Computed values

## Ti2Ge (I4/mmm)
r2SCAN results
atomic volume: 15.9 Å³ per atom

## ZrTiSb (No. 107)
r²SCAN+SOC results
atomic volume: 20.4 Å³ per atom

## NbVB8 (C2/m), at 6 GPa
PBEsol results
atomic volume: 8.2 Å³ per atom

## Cd3Mg2S4Se (No. 44), -0.75% (001) biaxial strain
BLYP results
atomic volume: 26.9 Å³ per atom

## Co2NbSi2 (No. 139)
HSE06 results
atomic volume: 12.4 Å³ per atom

## Hg3MgS2SeTe (No. 8)
MACE-MPA-0 (machine-learned potential) results
atomic volume: 29.4 Å³ per atom

## Mg3RbCs2H9 (No. 166), uniaxial strain ∥ [11-20]: -3%
SG4 results
atomic volume: 15.3 Å³ per atom

## beta-TeO3, external pressure of 2 GPa
PET-OMat-S+D3(BJ) (machine-learned potential) results
atomic volume: 11.5 Å³ per atom
observed: TeO3 (R-3c) at ambient pressure: volume 11.27 Å³/atom (diffraction)

## Heusler GaCo2Hf, uniaxial strain ∥ [111]: -2%
MACE-MPA-0 (machine-learned potential) results
atomic volume: 13.4 Å³ per atom

## Ca5SeS3Te (No. 8)
r2SCAN results
atomic volume: 25.6 Å³ per atom

## SnAuMg2 (No. 123)
PET-MAD-S 1.6 (machine-learned potential) results
atomic volume: 20.3 Å³ per atom

## Ag2Ca (No. 74), -3% (010) biaxial strain
MACE-MPA-0 (machine-learned potential) results
atomic volume: 23.1 Å³ per atom
observed: unstrained Ag2Ca (Imma): volume 23.05 Å³/atom (diffraction)